[HISS] NiAs-type SnPt (P63/mmc), (0001) in-plane biaxial strain of -0.75%: calculated energy gap = 0.00 eV [experiment: unstrained SnPt (B8_1, P63/mmc): band gap 0 eV (a metal, no gap)]
[LDA] orthorhombic tridymite (SiO2) (C2221), 1.5 GPa: V/N = 12.4 Å³ per atom [experiment: SiO2 (C2221) at ambient pressure: volume 15.08 Å³/atom (diffraction)]
[r2SCAN] monoclinic K2S2O5 (P21/m), (001) in-plane biaxial strain of -1.5% (remark: without LO-TO splitting): highest phonon wavenumber at q = 0 (without LO–TO splitting) = 1184 cm-1
[optPBE-vdW] tetragonal Au3RhV4 (I4/mmm), at the lattice parameters of Ta4RhAu3: density of electronic states g(E) within roughly 0.2 eV on either side of the Fermi level = 1.215 states/eV per atom, largest local magnetic moment (spin contribution) = 0.000 μ_B
[PBEsol] hexagonal Al2Ag3La (P6/mmm): E_f = -0.30 eV/atom
[PET-OMat-S (machine-learned potential)] cubic Cu4ZnLa (F-43m): speed of sound (longitudinal, polycrystalline) = 4.035 km s⁻¹, transverse wave speed cT in a polycrystalline solid = 1.919 km s⁻¹, Debye temperature from elastic constants = 255.3 K
[LDA] rhombohedral GaZn3Sc4 (R-3m) (remark: doubtful: it includes the strain energy of another functional's geometry): E_f = -0.48 eV/atom
[BLYP] NbPt2 (I4/mmm): V/N = 17.4 Å³ per atom [experiment: NbPt2 (Immm): volume 15.60 Å³/atom (diffraction)]
[r2SCAN] Fe6SnGe (P4/mmm): minimum optical phonon frequency ω_min at the Γ point (imaginary modes negative) = 123.0 cm-1
[LDA] tetragonal Ag2Mg2Ba (I4/mmm): density of electronic states g(E) within roughly 0.2 eV on either side of the Fermi level = 0.555 states/eV per atom
[PBEsol] rhombohedral In4CdP4Se (R3m): V/N = 25.9 Å³ per atom
[LDA] orthorhombic OsP4 (C2221): minimum optical phonon frequency ω_min at the Γ point (imaginary modes negative) = 131.3 cm-1
[r2SCAN] Sr6AsN (C2/m), -3% uniaxial strain along [100], other dimensions held: minimum optical phonon frequency ω_min at the Γ point (imaginary modes negative) = 52.07 cm-1
[SCAN] orthorhombic MgCN2 (Pnma) (remark: doubtful: it includes the strain energy of another functional's geometry): energy difference ΔE with respect to the P63/mmc phase = 30.21 meV atom⁻¹
[MACE-MPA-0 (machine-learned potential)] tetragonal CuNiTe (P4/nmm): minimum optical phonon frequency ω_min at the Γ point (imaginary modes negative) = 45.22 cm-1
[CAM-B3LYP+SOC] trigonal AlGa5As4Sb2 (P3m1): calculated minimum vertical band gap = 2.522 eV
[HSE06] HfRhP (P-62m) (remark: doubtful: it includes the strain energy of another functional's geometry): E_f = -1.38 eV/atom
[LDA] tetragonal CrWTa4 (P4/mmm): density of electronic states g(E) within roughly 0.2 eV on either side of the Fermi level = 1.012 states/eV per atom
[vdW-DF2] rhombohedral Ta2CSn (R-3m): E_f = -0.14 eV/atom
[r2SCAN] Nb3B2 (P4/mbm): V/N = 12.7 Å³ per atom
[PBEsol] hexagonal AlGaScN3 (P63mc): long-wavelength index of refraction (isotropic average) = 2.434, extraordinary minus ordinary refractive index = -0.014
[HSE06] Sc3Al2N5 (R-3m), +3% biaxial strain in the (0001) plane (remark: without LO-TO splitting): highest phonon wavenumber at q = 0 (without LO–TO splitting) = 735 cm-1
[PBEsol] triclinic PbInCuTe3Se (P1), at the lattice parameters of CuInSnTe3Se: minimum optical phonon frequency ω_min at the Γ point (imaginary modes negative) = 37.69 cm-1
[PBEsol] tetragonal GaInAsP (P-4m2), uniaxial [001] strain of +1.5%, laterally clamped: total energy per atom referenced to zero strain = 1.715 meV atom⁻¹, axial stress under uniaxial loading (tensile positive) = 1.522 GPa